TbZn2 (Imma): theory against experiment

Volume. Measurements give 20.31 Å³/atom (diffraction) and 20.15 Å³/atom (diffraction). Calculations give 20.27 Å³/atom with DFT (PBE) and 19.75 Å³/atom with DFT (r2SCAN).